Computed values

* Cd3 Mg1 S3 Te1 (Cm): r²SCAN V/N 26.9 A^3/atom
* In3Al4P4Sb3 (R3m): r²SCAN V/N 26.2 A^3/atom
* Cu2SnS3 (Imm2), at 12 GPa: PBEsol V/N 17.4 A^3/atom [measured: Cu2SnS3 (Cc) at ambient pressure: volume 20.06 Å³/atom (293 K, diffraction)]
* V-Mo-Zn compound V₂MoZn (Immm): PBEsol V/N 13.6 A^3/atom
* tungsten ditelluride (WTe₂) (C2/m): rev-vdW-DF2 V/N 26.3 A^3/atom
* hexagonal zinc sulfide: r²SCAN V/N 19.6 A^3/atom [measured: volume 19.81 Å³/atom (diffraction)]
* S2 Se5 Te1 Zr4 (P1): rVV10 (remark: doubtful: it relaxed to a cell whose proportions differ from the given one's by over 8%) V/N 26.3 A^3/atom
* As1 Bi3 Ga3 In1 (Amm2), +0.5% (001) biaxial strain: r²SCAN V/N 31.2 A^3/atom